DFT (PBE) run on tetragonal CsPb2Cl5 in I4/mcm finished: average volume per atom = 33 Å³/atom; vs expt.: volume = 30.19 Å³/atom (223 K, diffraction)
DFT (PBE) run on Ir4Be3B in Cmmm finished: average volume per atom = 11 Å³/atom